* wurtzite ZnS, under uniaxial strain of -2% in the [0001] direction: vdW-DF mean atomic volume 22 A^3/atom; vs lab value: unstrained ZnS (P63mc): volume = 19.81 Å³/atom (diffraction)
* InAl2P2Sb (space group P3m1): PET-OMAD-S (machine-learned potential) mean atomic volume 24 A^3/atom
* Heusler ZrCu2Al: PW91 mean atomic volume 15 A^3/atom
* In2AlAs3 (space group I-4m2): PET-OMAD-S (machine-learned potential) mean atomic volume 26 A^3/atom
* Na5Mg (space group P-62m): r2SCAN mean atomic volume 33 A^3/atom
* 2H-SnS2 (space group P-3m1), -0.75% biaxial strain in the (0001) plane: MACE-MPA-0+D3(BJ) (machine-learned potential) mean atomic volume 22 A^3/atom
* B2 RuAl, biaxial ε_∥ = -2%, (001) plane: PET-OMAD-S (machine-learned potential) mean atomic volume 13 A^3/atom; vs lab value: unstrained RuAl (Pm-3m): volume = 13.39 Å³/atom (diffraction)
* VWCP (space group R3m): PET-MAD-S 1.6 (machine-learned potential) mean atomic volume 12 A^3/atom
* alpha-AgGaO2: PET-OMat-S (machine-learned potential) mean atomic volume 13 A^3/atom; vs lab value: AgGaO2 (Pna21): volume = 13.59 Å³/atom (293 K, diffraction)
* α-B6O, biaxial ε_∥ = -2%, (0001) plane: LAK mean atomic volume 7 A^3/atom; vs lab value: unstrained B6O (R-3m): volume = 7.34 Å³/atom (diffraction)
* L12 Pt3In, biaxial ε_∥ = -1%, (001) plane: LDA mean atomic volume 15 A^3/atom; vs lab value: unstrained Pt3In (Pm-3m): volume = 15.86 Å³/atom (diffraction)
* ordered CdS0.5Te0.5 (space group R-3m): PET-MAD-S 1.6 (machine-learned potential) mean atomic volume 24 A^3/atom
* layered LiCoO2 (space group R-3m): PET-OMAD-S (machine-learned potential) mean atomic volume 8 A^3/atom; vs lab value: volume = 8.06 Å³/atom (diffraction)
* cubic Li2S, at 20 GPa: WC mean atomic volume 12 A^3/atom; vs lab value: Li2S (Fm-3m) at ambient pressure: volume = 15.62 Å³/atom (diffraction)
* K2HI (space group P4/mmm): AM05 mean atomic volume 39 A^3/atom
* MgMoN2 (space group P63/mmc), biaxial ε_∥ = +1%, (0001) plane: PBE mean atomic volume 10 A^3/atom; vs lab value: unstrained MgMoN2 (P63/mmc): volume = 9.68 Å³/atom (298 K, diffraction)
* delafossite AgInO2 (space group R-3m), +4.5% biaxial strain in the (0001) plane: vdW-DF-cx mean atomic volume 16 A^3/atom; vs lab value: unstrained AgInO2 (R-3m): volume = 14.63 Å³/atom (diffraction)
* ordered BeTe0.5Se0.5 (space group P-4m2): PET-OMAD-S (machine-learned potential) mean atomic volume 19 A^3/atom
* VWCO (space group R3m): r2SCAN mean atomic volume 10 A^3/atom
* HgMg2S3 (space group P3m1): LDA mean atomic volume 23 A^3/atom
* InAl2PAs2 (space group I-4m2), +1.5% biaxial strain in the (001) plane: PBEsol+D3(BJ) mean atomic volume 23 A^3/atom
* 2H-LiNbS2 (space group P63/mmc): LDA mean atomic volume 15 A^3/atom; vs lab value: volume = 15.49 Å³/atom (diffraction)
* ordered Ti0.5Zr0.5Ni (space group Fm-3m): PBEsol mean atomic volume 15 A^3/atom
* pretulite (ScPO4): AM05 mean atomic volume 10 A^3/atom; vs lab value: volume = 10.50 Å³/atom (diffraction)
* Ta2VCN2 (space group Amm2): PBEsol mean atomic volume 11 A^3/atom
* In4P3Bi (space group P-43m): MS2 mean atomic volume 28 A^3/atom
* AlB2-type YB2, under uniaxial strain of +1% in the [11-20] direction: MACE-MPA-0 (machine-learned potential) mean atomic volume 12 A^3/atom; vs lab value: unstrained YB2 (P6/mmm): volume = 12.12 Å³/atom (diffraction)
* rock salt AgCl: PBEsol mean atomic volume 20 A^3/atom; vs lab value: volume = 21.33 Å³/atom (diffraction)
* BaAlGeH (space group P3m1), biaxial ε_∥ = +2%, (0001) plane: BLYP mean atomic volume 24 A^3/atom; vs lab value: unstrained BaAlGeH (P3m1): volume = 21.32 Å³/atom (300 K, diffraction)
* TaWCo6 (space group P-6m2): PBE mean atomic volume 12 A^3/atom
* GeC (space group R-3m): GFN1-xTB (tight binding) mean atomic volume 13 A^3/atom
* zinc blende AlAs (space group F-43m): PBEsol mean atomic volume 23 A^3/atom; vs lab value: volume = 22.67 Å³/atom (diffraction)